compound, symmetry, case, functional, remark, volume [Å³ per atom], expt.
CdZnPt4Ca4, No. 59, 2/2 SL, PET-OMAD-S (machine-learned potential), -, 21.1, -
Ni2ZrHfGe4, No. 99, -, r2SCAN+rVV10, -, 15.8, -
Zn2RbCsP2, No. 164, -, PET-OMat-S (machine-learned potential), -, 28.1, -
Mn2B, I4/mcm, -, PET-OMat-S (machine-learned potential), -, 8.8, volume = 9.29 Å³/atom (diffraction)
palladium, No. 229, -, r2SCAN-L, -, 15.4, Pd (Fm-3m): volume = 14.75 Å³/atom (diffraction)
AlNb6Sb, No. 210, 2/2 SL, r²SCAN, -, 17.9, -
AlCsAsH, No. 156, -, HSE06, -, 24.8, -
Heusler MnCo2Si, -, -, PET-OMat-S (machine-learned potential), -, 11.2, volume = 11.09 Å³/atom (diffraction)
montroydite (mercury oxide), No. 62, -, rev-vdW-DF2, -, 16.7, volume = 16.07 Å³/atom (diffraction)
Fe3AlSiGe, P4/mmm, 1 + 1 superlattice, r²SCAN, -, 11.0, -
CoLaSr, No. 63, -, SevenNet-l3i5 (machine-learned potential), doubtful: it relaxed to a cell whose proportions differ from the given one's by over 8%, 32.0, -
Sc4Ru2LiCu, P4/nmm, 2 + 2 superlattice, PET-OMat-S (machine-learned potential), -, 17.1, -